Computed values

formula & symmetry & case & functional & remark & result & measured \\
\hline
Al$_{3}$Ga$_{2}$PSb$_{4}$ & R3m & - & r²SCAN & - & unit-cell parameter a 4.258 angstrom; length of lattice vector c 52.17 angstrom; mass density 4.491 g/cm^3; average nearest-neighbour interatomic distance 2.571 angstrom; min. P–1NN distance 2.381 angstrom; distance from phosphorus to the furthest atom in its first coordination sphere 2.542 angstrom & - \\
CoNiGeSi3 & R3m & -0.8% uniaxial strain along [0001] & SevenNet-l3i5 (machine-learned potential) & - & ΔE vs. the undeformed cell 0.292 meV atom⁻¹; uniaxial stress σ (positive in tension) -0.863 GPa & - \\
Li3MoO3F3 & R3 & +1% biaxial strain in the (0001) plane & DD-PBE0 & - & theoretical bandgap energy 7.4 eV & - \\
Ni$_{3}$PtO$_{6}$ & R3 & biaxially strained by +1% in the (0001) plane & r2SCAN+rVV10 & - & volume per atom 10 Å³/atom & - \\
Ti$_{2}$ScN$_{2}$ & Immm & - & rSCAN & - & DOS within ~0.2 eV of E$_{F}$ 0.510 states/eV per atom & - \\
RhTa & P4/mmm & - & HSE06 & - & bulk modulus B$_{0}$ 263 GPa & - \\
Sn$_{3}$Pd$_{6}$Sr$_{2}$Ba & C2/m & - & PBEsol & - & polycrystalline P-wave velocity 3.580 km/s; v$_{t}$ (polycrystal) 1.892 km/s; elastic Debye temperature θ$_{D}$ 218.5 K & - \\
Hf$_{2}$GeN & P6$_{3}$/mmc & - & LDA (VWN) & - & DOS within ~0.2 eV of E$_{F}$ 0.366 states/eV per atom & - \\
AuLi$_{4}$I$_{2}$Cl & P2/m & - & MACE-MPA-0+D3(BJ) (machine-learned potential) & - & bulk modulus B$_{0}$ 27 GPa & - \\
PtNi2Ga & I-4m2 & - & rMS-RPBEl & - & DOS within ~0.2 eV of E$_{F}$ 0.957 states/eV per atom; average v$_{F}$ 2.667 10⁵ m/s; near-E$_{F}$ spin polarization -66.42 %; maximum atom-resolved spin moment 0.573 Bohr magnetons & - \\
Sn$_{2}$AuNi$_{5}$ & Amm2 & - & r²SCAN & - & volume per atom 14 Å³/atom & - \\
RbBr2 & I4/mmm & - & HSE06 & without LO-TO splitting & highest phonon wavenumber at q = 0 (without LO–TO splitting) 254 cm^-1 & - \\
Bi4SSeTe4 & Pm & - & LAK & - & electron effective mass 0.16 m0 & - \\
wurtzite BeSe & - & - & r2SCAN+D3(BJ) & without LO-TO splitting & highest phonon wavenumber at q = 0 (without LO–TO splitting) 571 cm^-1 & BeSe (F-43m): highest zone-centre phonon 501 cm⁻¹ (film, Raman scattering) \\
BiLi$_{2}$RbBr$_{6}$ & R-3 & - & r²SCAN & - & electron effective mass 0.88 m0 & - \\
GaCuMg$_{4}$ & I422 & - & HSE06 & without LO-TO splitting & highest phonon wavenumber at q = 0 (without LO–TO splitting) 266 cm^-1 & - \\
AuNi3 & Pm-3m & - & r²SCAN & - & mass density 12.59 g/cm^3; average nearest-neighbour interatomic distance 2.591 angstrom; unit-cell parameter a 3.664 angstrom; Ni-site bond length averaged over the 12 nearest neighbours 2.591 angstrom & - \\
AuPtScMg & F-43m & - & rSCAN & - & DOS within ~0.2 eV of E$_{F}$ 0.471 states/eV per atom; average v$_{F}$ 8.281 10⁵ m/s & - \\
Ir$_{3}$Cr & Pm-3m & ε_[111] = +2%, uniaxial & optB86b-vdW & - & theoretical bandgap energy 0.0 eV & - \\
InCu & P63/mmc & at 10 GPa & r²SCAN & - & volume per atom 17 Å³/atom & - \\
ZnPb$_{2}$SeS$_{2}$ & C2/c & - & HSE06 & - & theoretical bandgap energy 1.4 eV & - \\
YHfB$_{4}$ & Pmmm & - & PET-OMAD-S (machine-learned potential) & - & bulk modulus B$_{0}$ 194 GPa & - \\
GaLiBe$_{2}$Se$_{4}$ & I-42m & - & HSE06 & - & lowest zone-center optical phonon frequency (negative if imaginary) 108.4 cm^-1 & - \\
B2 RuTi & Pm-3m & under +2.25% shear between [001] and [110] & vdW-DF2 & without LO-TO splitting & highest phonon wavenumber at q = 0 (without LO–TO splitting) 205 cm^-1 & - \\
SnHg$_{7}$ & Fm-3m & - & PBEsol & - & bulk modulus B$_{0}$ 43 GPa & - \\
Ga$_{2}$Ag$_{2}$Ir$_{2}$TiHf & P-4m2 & at the lattice parameters of HfTiIr$_{2}$Cu$_{2}$Ga$_{2}$ & LDA & - & DOS within ~0.2 eV of E$_{F}$ 0.660 states/eV per atom & - \\
BAl$_{4}$Sb$_{3}$As$_{2}$ & R3m & - & SevenNet-0 (machine-learned potential) & - & bulk modulus B$_{0}$ 57 GPa & - \\
Al$_{3}$N$_{2}$P & P31m & - & PET-OMat-S (machine-learned potential) & - & second-order elastic constant C$_{44}$ 71.40 GPa; polycrystalline Poisson's ratio ν (Hill average) 0.255; Vickers hardness H$_{V}$ from an empirical formula 11.89 GPa; polycrystalline P-wave velocity 9.141 km/s; v$_{t}$ (polycrystal) 5.239 km/s; elastic Debye temperature θ$_{D}$ 727.8 K & - \\
trigonal SSeTe₂Zr₂ & P3m1 & [112̄0] axis strained uniaxially by -0.8% & TM & - & DOS within ~0.2 eV of E$_{F}$ 0.491 states/eV per atom & - \\
Pd$_{3}$Ir & Pm-3m & - & r2SCAN-L & - & enthalpy of formation 0.1 eV per atom & - \\
AgScSrSe$_{3}$ & Cmcm & - & PBEsol & - & lowest zone-center optical phonon frequency (negative if imaginary) 43.67 cm^-1 & - \\
AgLiCl$_{2}$ & P-4m2 & - & r²SCAN & - & theoretical bandgap energy 3.0 eV & - \\